Computed values

SCAN gives a cubic aluminium arsenide(110) slab (6.1 Å thick) a theoretical E_g^dir of 0.772 eV. Experiment gives bulk AlAs (zinc blende, F-43m) a smallest direct gap of 2.9 eV (photoresponse of surface barrier contact). GGA-PBEsol predicts that an As2GaIn(11-20) slab (P3m1) (6.2 Å thick) has an EA of 4.40 eV. optB88-vdW gives a hafnium-on-titanium substitution (Hf(Ti)) in FeB-type titanium monoboride (12.5% Hf doping) a DOS within ~0.4 eV of E_F of 0.539 states/eV per atom. GGA-PBEsol predicts that an Al3NiRu(110) slab (I4mm) (6.5 Å thick) has an E_vac − E_F of 4.69 eV. EAM (force field) gives Ti4FeCo3 (Im-3m) a bulk modulus B_0 of 133 GPa. SevenNet-l3i5 (machine-learned potential) predicts that Cl5F3I3Sb (P1) (remark: doubtful: it includes the strain energy of another functional's geometry) has an alloy formation enthalpy from the P-1 parent compounds SbI3Cl8 and SbI3F8 of 14.44 meV/atom. r²SCAN gives a carbon-on-phosphorus substitution (C(P)) (site 1 of 4) in Al5AsP4 (R3m) (1/12 substitution) (remark: doubtful: it includes the strain energy of another functional's geometry) a ΔE_sub of 2.57 eV. GGA-PBEsol gives Cd4Te3S (P-43m) a highest Γ-point phonon frequency of the simulation cell of 240.6 cm^-1. LDA gives Al6MoTi (C2/m) a DOS within ~0.2 eV of E_F of 0.265 states/eV per atom. GGA-PBE predicts that CdHgSSe (P3m1) (remark: doubtful: it includes the strain energy of another functional's geometry) has a ΔE_f of -0.39 eV atom⁻¹. PET-MAD-S 1.6 (machine-learned potential) predicts that an AlAsInSb(11-20) slab (R3m) (5.8 Å thick) (remark: doubtful: the cell's symmetry or starting geometry may have kept it from a lower structure) has a surface energy γ of 0.47 J m⁻². GGA-PBE gives a zinc-on-indium substitution (Zn(In)) (next to 4 As) in As2GaIn2P (Imm2) (1/10 substitution) a lattice constant a of 4.166 Å, a length of lattice vector b of 4.185 Å, a unit-cell parameter c of 17.89 Å, a ⟨d_NN⟩ (dopant site, 4-fold coordination) of 2.476 Å and a lattice volume change on a per-atom basis of -2.229 %.